DFT results

Task: estimate the PET-MAD-S 1.6 (machine-learned potential) result for B5P3AsSb (R3m).
Answer: bulk modulus K 149 GPa

Task: estimate the DFT-LDA result for MgSc₂SnN₄ (I-42m).
Answer: volume per atom 13.8 Å^3/atom

Q: What does DFT (r2SCAN) give for TiMo₃Si₂C₆ (P3m1)?
A: The lowest ω_opt(Γ) (< 0 if imaginary) is 50.29 cm^-1.

Q: What does DFT (r2SCAN) give for zinc-blende beryllium selenide (remark: without LO-TO splitting)?
A: The highest phonon wavenumber at q = 0 (without LO–TO splitting) is 496 cm^-1.
As measured, BeSe (F-43m) has a highest zone-centre phonon of 501 cm⁻¹ (film, Raman scattering).

Q: What does DFT (r2SCAN) give for Ba₂NiSi₃ (Pmm2)?
A: The electron-phonon coupling constant λ is 0.545 and the 300 K electron mean free path is 3.726 nm.

Q: What does DFT (r2SCAN) give for Zn₃CdSSe₂Te (P1) (+1.6% uniaxial strain parallel to [001])?
A: The d_max from Zn to its first coordination shell is 2.620 Å and the average lateral strain is -0.474 %.

Q: What does PET-MAD-S 1.6+D3(BJ) (machine-learned potential) give for CsKSeF₆ (P312)?
A: The volume per atom is 22.1 Å^3/atom.

Task: estimate the DFT (PBEsol) result for Au₂Pd₃In (P-6m2).
Answer: second-order elastic constant C33 178.0 GPa, second-order elastic constant C44 19.47 GPa, directionally averaged bare plasma frequency 4.725 eV, in-plane Drude plasma frequency 4.924 eV, free-carrier plasma energy in the c direction 4.299 eV and mean ρ0 × λ over crystal directions 7.972 10⁻¹⁶ Ω m²

Q: What does hybrid DFT (HSE06) give for AgTl₂GaF₆ (P-3m1)?
A: The calculated Eg (direct) is 5.093 eV.

Q: What does SOGGA give for cubic barium disilicide ((001) biaxial strain, ε∥ = +2.4%, ε⊥ = 0) (remark: without LO-TO splitting)?
A: The highest phonon wavenumber at q = 0 (without LO–TO splitting) is 355 cm^-1.
When BaSi2 (orthorhombic, Pnma) is measured, the highest zone-centre phonon is 486 cm⁻¹ (film, Raman microscopy).

Task: estimate the DFT (PBEsol) result for AlLaZnIn₂ (I4mm) (remark: without LO-TO splitting).
Answer: highest phonon wavenumber at q = 0 (without LO–TO splitting) 342 cm^-1

Q: What does SOGGA give for CdZn₄Se₄Te (R3m) (ε_biax = +1.6% in the (11-20) plane)?
A: The E_strain is 3.591 meV per atom and the direction-averaged in-plane stress σip (positive for tension) is 1.610 GPa.

Task: estimate the PET-OMAD-S (machine-learned potential) result for pyrite-type palladium diselenide (at a pressure of 4 GPa).
Answer: volume per atom 18.6 Å^3/atom
Experiment gives PdSe2 (Pbca) at ambient pressure a volume of 21.20 Å³/atom (diffraction).

Task: estimate the HISS result for Ba₂ZnF₆ (P-3m1) (-0.75% uniaxial strain parallel to [0001]).
Answer: calculated Eg (direct) 9.492 eV

Task: estimate the MS1 result for alpha-vanadia (ε_biax = +1.5% in the (100) plane).
Answer: calculated Eg (direct) 2.406 eV
As measured, unstrained V2O5 (Pmmn) has a smallest direct gap of 2.3 eV (powder, diffuse reflectance).

Q: What does PET-OMat-S (machine-learned potential) give for TaW₃Rh₂ (Cmmm)?
A: The lowest ω_opt(Γ) (< 0 if imaginary) is 52.98 cm^-1.